How well do first-principles methods describe BaLaCo2O6 (P4/mmm)?

Lattice constant a: calculated: DFT (PBEsol) 3.85 Å | experiment: 3.9 Å (X-ray powder diffraction)
Lattice constant c: calculated: DFT (PBEsol) 7.566 Å | experiment: 7.716 Å (X-ray powder diffraction)